Computed values

SiS2 [P21/c]
functional: SCAN
calculated bandgap: 3.26 eV

3R-MoSe2, 2D slab, 2-layer
functional: HSE06@PBE
calculated bandgap: 1.60 eV
lab value: MoSe2 (3-layer polytype, R3m): optical gap 1.51 eV (nanostructure, 2 layers, photoluminescence)

BiGa(100) [P4/nmm], 4.7 Å thick
functional: MS2
calculated bandgap: 0.00 eV

SnPtSe4 [P2/c]
functional: rev-vdW-DF2
calculated bandgap: 0.00 eV